First-principles data

With DFT (PBEsol), we obtain for PtPd3Ge2Si2 (Pm) an a-axis length of 5.620 Å, a b lattice parameter of 3.561 Å, a c lattice constant of 6.110 Å, a volumetric mass density of 9.721 g cm⁻³, an avg. NN distance rNN of 2.450 Å and a conventional-cell β of 90.23 deg.
Calculations on K4ZnP2 (R-3m) with DFT (PBEsol) yield an a-axis length of 5.577 Å, a c lattice constant of 25.91 Å, a volumetric mass density of 2.025 g cm⁻³, an avg. NN distance rNN of 2.809 Å, a shortest bond length from Zn to its first coordination sphere of 2.195 Å and a longest Zn–X distance (X = first-shell neighbor) of 2.195 Å. In the lab, K4ZnP2 (R-3m) shows a = 5.664, c = 26.101 Å (diffraction).
With DFT (LDA), we obtain for HfTi5N6 (C2/m) (ε_biax = -0.8% in the (010) plane) an a-axis length of 9.839 Å, a b lattice parameter of 3.013 Å, a c lattice constant of 8.399 Å, a volumetric mass density of 7.400 g cm⁻³, an avg. NN distance rNN of 2.065 Å and a shortest bond length from Hf to its first coordination sphere of 2.144 Å.
With DFT (PBE), we obtain for Co4Ti4Si7 (I4/mmm) an a-axis length of 12.51 Å and a c lattice constant of 4.924 Å. When it is measured, a = 12.513, c = 4.934 Å (V phase, tetragonal, Ti4Ni4Si7 type).
With DFT (r2SCAN), we obtain for thortveitite-type Mg2As2O7 an a-axis length of 6.530 Å, a b lattice parameter of 8.537 Å, a c lattice constant of 4.783 Å, a volumetric mass density of 3.971 g cm⁻³, an avg. NN distance rNN of 1.752 Å and a conventional-cell β of 103.2 deg. In experiments on it, a = 6.567, b = 8.524, c = 4.739 Å (X-ray diffraction, on the paper's own axes) and the density is 3.982 g/cm³ (thortveitite type, directly measured density).
With DFT (PBEsol), we obtain for Ba2TiSnO6 (Pmm2) an a-axis length of 4.049 Å, a b lattice parameter of 8.051 Å, a c lattice constant of 4.100 Å, a volumetric mass density of 6.675 g cm⁻³ and an avg. NN distance rNN of 2.127 Å.
With DFT (PBE), we obtain for YScO3 (P63/mmc) an a-axis length of 3.582 Å, a c lattice constant of 12.39 Å, a volumetric mass density of 4.388 g cm⁻³, an avg. NN distance rNN of 2.119 Å, a shortest bond length from O to its first coordination sphere of 2.068 Å and a longest O–X distance (X = first-shell neighbor) of 2.306 Å. As measured, YScO3 (perovskite, Pnma) has a density of 4.931 g/cm³ (from unit-cell volume).
Calculations on PbHgS2 (P3m1) with DFT (r2SCAN) yield an a-axis length of 4.213 Å, a c lattice constant of 7.947 Å, a volumetric mass density of 6.414 g cm⁻³ and an avg. NN distance rNN of 2.636 Å.
With PBE+U, we obtain for PtCr2O4 (Imma) an a-axis length of 6.246 Å, a b lattice parameter of 6.858 Å and a c lattice constant of 7.602 Å.
With DFT (PBE), we obtain for ordered Zn0.5Hg0.5S0.5Te0.25Se0.25 (Pm) an a-axis length of 6.907 Å, a b lattice parameter of 4.223 Å, a c lattice constant of 7.321 Å, a volumetric mass density of 6.242 g cm⁻³, an avg. NN distance rNN of 2.469 Å and a conventional-cell β of 90.04 deg.
With DFT (r2SCAN), we obtain for Ti2NbVN4 (C2/m) (-0.8% biaxial strain in the (100) plane) an a-axis length of 10.09 Å, a b lattice parameter of 2.982 Å, a c lattice constant of 5.166 Å, a volumetric mass density of 6.412 g cm⁻³, an avg. NN distance rNN of 2.068 Å and a shortest bond length from Nb to its first coordination sphere of 2.140 Å.
With DFT (PBE), we obtain for ErDy2Co13B2 (P6/mmm) an a-axis length of 4.959 Å and a c lattice constant of 10.76 Å.
With DFT (PBE), we obtain for InGaAsSb (Pmm2) (-2.4% biaxial strain in the (001) plane) an a-axis length of 4.256 Å, a b lattice parameter of 4.290 Å, a c lattice constant of 6.365 Å, a volumetric mass density of 5.447 g cm⁻³, an avg. NN distance rNN of 2.601 Å and a shortest bond length from Ga to its first coordination sphere of 2.540 Å.
Calculations on ZrNI (R-3m) (-1.5% biaxial strain in the (0001) plane) with PBE+D3(BJ) yield an a-axis length of 3.651 Å, a c lattice constant of 31.46 Å, a volumetric mass density of 6.367 g cm⁻³, an avg. NN distance rNN of 2.452 Å, a shortest bond length from N to its first coordination sphere of 2.148 Å and a longest N–X distance (X = first-shell neighbor) of 2.176 Å. When unstrained ZrNI (FeOCl type, Pmmn) is measured, the density is 5.31 g/cm³ (X-ray density, X-ray powder diffraction). When unstrained ZrNI (R-3m) is measured, a = 3.718, c = 31.381 Å (single crystal, single-crystal X-ray diffraction).
With DFT (PBEsol), we obtain for cristobalite-type BAsO4 an a-axis length of 4.523 Å, a c lattice constant of 6.809 Å, a volumetric mass density of 3.570 g cm⁻³, an avg. NN distance rNN of 1.513 Å, a shortest bond length from O to its first coordination sphere of 1.473 Å and a longest O–X distance (X = first-shell neighbor) of 1.473 Å. Experimentally, it has a = 4.458, c = 6.796 Å and a density of 3.64 g/cm³ (tetragonal, 298 K).
Calculations on In8N7As (Cm) (ε_biax = -1% in the (100) plane) with DFT (PBE) yield an a-axis length of 25.01 Å, a b lattice parameter of 3.592 Å, a c lattice constant of 6.339 Å, a volumetric mass density of 6.577 g cm⁻³, an avg. NN distance rNN of 2.206 Å and a shortest bond length from As to its first coordination sphere of 2.517 Å.
With DFT (PBE), we obtain for Tm3Co4Ga4 (Immm) an a-axis length of 4.182 Å, a b lattice parameter of 6.429 Å and a c lattice constant of 13.57 Å.
With DFT (PBE), we obtain for a two-dimensional structure of ordered In0.5Ga0.5S (uniaxially strained by +1% along a shortest lattice vector) an a-axis length of 3.787 Å, a b lattice parameter of 6.519 Å, an avg. NN distance rNN of 2.399 Å, a vertical distance between the top and bottom atoms of 4.969 Å, a longest Ga–X distance (X = first-shell neighbor) of 2.658 Å and an in-plane transverse strain of -0.240 %.
Calculations on ZrAgZnC2 (I-4m2) with DFT (PBE) yield an a-axis length of 4.057 Å, a c lattice constant of 11.63 Å, a volumetric mass density of 5.004 g cm⁻³, an avg. NN distance rNN of 2.130 Å, a shortest bond length from C to its first coordination sphere of 2.092 Å and a longest C–X distance (X = first-shell neighbor) of 2.187 Å.
With DFT (PBE), we obtain for Ca2CdGe (Fmmm) an a-axis length of 7.961 Å, a b lattice parameter of 10.17 Å, a c lattice constant of 10.20 Å, a volumetric mass density of 4.268 g cm⁻³, an avg. NN distance rNN of 3.183 Å and a longest Ge–X distance (X = first-shell neighbor) of 3.281 Å.
Calculations on Sc (R-3m) with DFT (PBEsol) yield an a-axis length of 3.256 Å, a c lattice constant of 23.12 Å, a volumetric mass density of 3.166 g cm⁻³, an avg. NN distance rNN of 3.170 Å, a shortest bond length from Sc to its first coordination sphere of 3.157 Å and a longest Sc–X distance (X = first-shell neighbor) of 3.256 Å. Measurements on Sc (hcp, P63/mmc) find a density of 2.985 g/cm³.
With DFT (PBEsol), we obtain for CoGe2 (Cmce) an a-axis length of 10.77 Å, a b lattice parameter of 5.587 Å, a c lattice constant of 5.589 Å, a volumetric mass density of 8.067 g cm⁻³, an avg. NN distance rNN of 2.441 Å and a shortest bond length from Co to its first coordination sphere of 2.437 Å. Experiment gives CoGe2 (face-centered orthorhombic) a density of 7.5 g/cm³.
With DFT (PBEsol), we obtain for CdMnSeTe (R3m) (without spin polarization) an a-axis length of 3.969 Å, a volumetric mass density of 6.479 g cm⁻³ and an avg. NN distance rNN of 2.423 Å.
With DFT (PBEsol), we obtain for Ti4C3N (Pm-3m) an a-axis length of 4.269 Å, a volumetric mass density of 5.154 g cm⁻³ and an avg. NN distance rNN of 2.135 Å.